At the HISS level, Sn3V in I4/mmm, tetragonal shows a calculated bandgap energy of 0.00 eV. At the PBEsol level, Ag2GaZr in I4/mmm, tetragonal shows a calculated bandgap energy of 0.00 eV. At the MS2 level, zinc-blende Si0.5Ge0.5 in F-43m, cubic (-1.2% biaxial strain parallel to (110)) shows a calculated bandgap energy of 0.78 eV. Experiment gives Si0.5Ge0.5 (alloy, amorphous) an optical gap of 1.43 eV (film, hydrogenated a-Si,Ge:H, about 50 at.% Ge, magnetron sputtered, Tauc plot). At the rev-vdW-DF2 level, AlH2N in Cm, monoclinic shows a calculated bandgap energy of 4.36 eV. According to HISS, AgAuCdGeTe4 in I-4 has a calculated bandgap energy of 0.83 eV. According to optB88-vdW, AlCaSi in Imma, orthorhombic has a calculated bandgap energy of 0.00 eV. Experimentally, AlCaSi (P-6m2) has a band gap of 0 eV (a metal, no gap). At the HSE06 level, ordered FeAl1.5Ga0.5 in C2, monoclinic (-0.5% biaxial strain parallel to (001)) shows a calculated bandgap energy of 0.66 eV. According to LDA, Ti4AuAsN2 in P-6m2 has a calculated bandgap energy of 0.00 eV. At the MS2 level, Pb3Se4Sn in P4/mmm, tetragonal shows a calculated bandgap energy of 0.00 eV. At the r²SCAN0 level, Cu2SSe3SnZn in Cm, monoclinic shows a calculated bandgap energy of 1.74 eV. In the lab, Cu2ZnSn(S0.25Se0.75)4 (alloy, kesterite, I-4) shows an optical gap of 1.1 eV (film, solar cell absorber, S/(S+Se) ratio by EDS, external quantum efficiency). According to r2SCAN, Li2Ag2TiS4 in C222 has a calculated bandgap energy of 1.73 eV. According to LAK, CaSbSc in P4/nmm, tetragonal has a calculated bandgap energy of 0.00 eV. According to SCAN, InYO2 in P63/mmc has a calculated bandgap energy of 0.00 eV. At the PBEsol+DMFT level, CsP2V in Fd-3m, cubic shows a calculated bandgap energy of 0.00 eV. According to LDA, Cd2PbTe3 in Imm2, orthorhombic has a calculated bandgap energy of 1.03 eV. At the r²SCANh level, Hg4S4TeZn in Imm2, orthorhombic (using the Cd4ZnS4Te cell parameters) shows a calculated bandgap energy of 0.22 eV.